First-principles data

When hexagonal Al$_{4}$SiC$_{4}$ is calculated with PBE, the ΔH$_{f}$ is 0.02 eV atom⁻¹.

As measured, MnO (Fm-3m) has a formation enthalpy of -385.2 kJ/mol (powder, tabulated thermochemical value). When MnO (space group I-43d) is calculated with r2SCAN+U, the ΔH$_{f}$ is -1.86 eV atom⁻¹.

When Mn2(NH3)S2 (space group P21/m) is calculated with r²SCAN, the ΔH$_{f}$ is -0.72 eV atom⁻¹.

When Tb2RuGe2 (space group C2/m) is calculated with PBE, the ΔH$_{f}$ is -0.79 eV atom⁻¹.